DFT results

Formula & Symmetry & System & Method & Calculated electronic band gap [eV] & lab value \\
\hline
Cs$_{2}$S$_{3}$ & No. 36 & with the lattice vectors of Cs$_{2}$Se$_{3}$ & HSE06@PBE & 2.4 & - \\
PtNi3Cu2Al4 & P3m1 & - & SCAN & 0.0 & - \\
high tridymite (SiO$_{2}$) & - & uniaxial [0001] strain of +1.6% & HSE06@PBE & 7.1 & unstrained SiO2 (phase not stated): band gap = 9.0 eV (indirect) \\
ordered Ge$_{0.5}$Si$_{2.5}$N$_{4}$ & No. 6 & (001) plane strained biaxially by +1.5% & HSE06@PBE & 5.2 & - \\
PtHfS$_{4}$ & No. 10 & (100) plane strained biaxially by -0.75% & HSE03 & 1.2 & - \\
zinc-blende BeSe & No. 216 & - & DFT-HSE06 & 3.5 & band gap = 4.0 eV \\
ordered ZnS$_{0.5}$Se$_{0.25}$Te$_{0.25}$ & No. 1 & 50% unlike-species pairs, P1 ordering & DFT-PBE & 0.8 & - \\
ordered GaP$_{0.5}$As$_{0.5}$ & No. 8 & uniaxial [001] strain of -0.8% & PBEsol+D3(BJ)+SOC & 0.9 & unstrained GaP0.5As0.5 (alloy, F-43m): band gap = 2.0 eV (300 K) \\
CuAu-ordered GaSb$_{0.5}$As$_{0.5}$ & No. 115 & (100) biaxial strain, ε$_{∥}$ = +2.25%, ε$_{⊥}$ = 0 & DFT-r2SCAN & 0.0 & unstrained GaSb0.5As0.5 (alloy, F-43m): band gap = 0.81 eV \\
GeGa$_{2}$S$_{4}$ & No. 119 & - & DFT-PBEsol & 0.0 & - \\
SnCdSeTe & No. 46 & - & HSE06@PBE & 0.6 & - \\
In2Ga3AsN4 & P1 & +0.8% uniaxial strain along [001] & DFT-r2SCAN & 0.6 & - \\
Zn$_{3}$S$_{2}$Te & No. 156 & - & DFT (LDA) & 0.2 & - \\
ordered Sn$_{0.5}$Ge$_{0.5}$S$_{2}$ & No. 10 & under +4.5% shear between [010] and [001] & HSE06@PBE & 1.4 & - \\
AlBP$_{2}$ & No. 12 & - & r2SCAN+rVV10 & 0.0 & - \\
VNbS$_{2}$Se$_{2}$ & No. 156 & under 1.5 GPa & DFT (LDA) & 0.0 & - \\
ScBAs$_{2}$ & No. 38 & - & DFT-r2SCAN & 0.0 & - \\
trigonal Se & No. 152 & - & HSE06@PBE & 1.5 & band gap = 1.8 eV (0 K) \\
Cu2STe & P3m1 & - & WC & 0.0 & - \\
ordered Ge$_{0.5}$Si$_{0.5}$ZrO$_{4}$ & No. 35 & 60% unlike-species pairs, Cmm2 ordering & r2SCANh & 4.1 & - \\
ψ-In$_{2}$Au$_{3}$ & - & - & revPBE & 0.0 & - \\
CrBiO$_{3}$ & No. 155 & -3% [0001] uniaxial strain, lateral dimensions fixed & DFT-PBE & 0.3 & unstrained CrBiO3 (C2/c): band gap = 2.7 eV (approximate value) \\
wurtzite CdSe & No. 186 & - & GW (G0W0@PBE) & 1.1 & band gap = 1.7 eV (bulk) \\
NiIrPt$_{2}$Si$_{4}$ & No. 6 & uniaxial [001] strain of +3% & DFT-PBE & 0.0 & - \\
1T-SnS$_{2}$ & - & uniaxial [1-100] strain of +0.5% & r2SCAN+D3(BJ) & 1.7 & unstrained SnS2 (berndtite, P-3m1): band gap = 2.1 eV \\
ordered Hg$_{0.25}$Zn$_{0.75}$S & No. 156 & - & PBE0@PBE & 2.6 & - \\
GaB2N3 & P-6m2 & - & PBEsol+D3 & 0.0 & - \\
Al$_{3}$BN$_{4}$ & No. 215 & (001) plane strained biaxially by +1.2% & GW (G0W0@PBEsol) & 4.5 & - \\
ordered In$_{0.5}$Ga$_{0.5}$P$_{0.75}$As$_{0.25}$ & No. 160 & uniaxial [0001] strain of -3% & DFT-r2SCAN & 0.6 & - \\
TlGaPAs & Ima2 & - & PBEsol+D3 & 0.0 & - \\
Hg2MgZn3Se6 & P1 & P1 order with 43% unlike pairs & HSE06@PBE & 1.5 & - \\
cubic CsPbBr3 & Pm-3m & - & DFT-PBEsol & 1.4 & - \\